With rVV10, we obtain for CdSiS3 (R-3) (remark: without LO-TO splitting) a highest optical phonon frequency at Γ of 420 cm^-1.
With vdW-DF2, we obtain for yttrium tin aluminum carbide (Y2SnAlC) (P4/mmm) an average volume per atom of 21.6 Å³/atom.
With WC, we obtain for AgCuHgSnS4 (I-4) an average volume per atom of 22.7 Å³/atom.
With HSE06 hybrid DFT, we obtain for cesium lithium zinc selenide (CsLiZnSe2) (I-4m2) a calculated direct gap Eg,dir of 2.992 eV and a hole eff. mass (directional harmonic avg.) of 0.614 mₑ.
With r2SCAN meta-GGA, we obtain for InGaAlSb2As (Cc) a hole eff. mass (directional harmonic avg.) of 0.116 mₑ, a highest Γ-point phonon frequency of the simulation cell of 331.4 cm^-1 and a ΔE_mix vs. Cc InGaAlAs3 and Cc InGaAlSb3 of 9.173 meV per atom.
With DFT-LDA, we obtain for SnGeO4 (I-4m2) (-1% (001) biaxial strain) a calculated direct gap Eg,dir of 1.678 eV.
With HSE06 hybrid DFT, we obtain for the Ag-Ni compound AgNi (Pm-3m) (remark: without LO-TO splitting) a highest optical phonon frequency at Γ of 217 cm^-1.
With HSE06 hybrid DFT, we obtain for Cd4STe3 (I-42m) a Debye temperature ΘD from the average sound velocity of 176.2 K.
Calculations on the Ta-Co-Al compound TaCo2Al (P4/mmm) with DFT-LDA yield a single-crystal elastic constant C13 of 179.4 GPa, a single-crystal elastic constant C33 of 344.1 GPa, a single-crystal elastic constant C44 of 130.2 GPa, a Poisson's ratio (Voigt–Reuss–Hill average) of 0.309, a longitudinal acoustic velocity (polycrystalline average) of 5.755 km s⁻¹ and a speed of sound (shear waves, polycrystal) of 3.028 km s⁻¹.
Calculations on silver zinc lead selenide (Ag2ZnPbSe4) (I-4) with DFT-LDA yield an E_form of -0.24 eV atom⁻¹.
Calculations on distrontium stannate (Cmce) (external pressure of 5 GPa) with r2SCANh+SOC yield a calculated direct gap Eg,dir of 5.024 eV. As measured, Sr2SnO4 (Cmce) at ambient pressure has an optical gap of 4.6 eV (roughly, at an unstated temperature, by optical absorption).
Calculations on zirconium oxide (Pnma) with DFT (PBEsol) yield a lowest zone-center optical phonon frequency (negative if imaginary) of 61.56 cm^-1, a direction-averaged lattice contribution to the thermal conductivity at 300 K of 13.56 W/(m K) and a mean κ_lat of the monoisotopic crystal at T = 300 K of 13.73 W/(m K). In experiments on ZrO2 (phase not stated), the thermal conductivity is 2 W/(m K) (273 to 1473 K).
With r2SCAN meta-GGA, we obtain for Cs2NaSbSe4 (I-42m) a static dielectric constant of 7.2.
With PET-OMat-S (machine-learned potential), we obtain for Ca4BiTe2Br (I4/mmm) a single-crystal elastic constant C44 of 15.71 GPa, a Poisson's ratio (Voigt–Reuss–Hill average) of 0.239, a longitudinal acoustic velocity (polycrystalline average) of 3.612 km s⁻¹, a speed of sound (shear waves, polycrystal) of 2.115 km s⁻¹ and a Debye temperature ΘD from the average sound velocity of 218.2 K.
With MACE-MPA-0 (machine-learned potential), we obtain for barium platinum nitride (BaPtN) (P42/mmc) a lowest zone-center optical phonon frequency (negative if imaginary) of 48.39 cm^-1.
With HSE06 hybrid DFT, we obtain for cadmium zinc indium oxide (CdZn2In2O6) (R3m) (+1.5% (11-20) biaxial strain) a c lattice constant of 43.82 Å, a ρ_calc of 6.287 g cm⁻³, an average nearest-neighbor distance of 2.051 Å, a min. O–1NN distance of 1.959 Å, a maximum distance from O to its first-shell neighbors of 2.209 Å and a lattice strain perpendicular to the (11-20) planes of -1.537 %.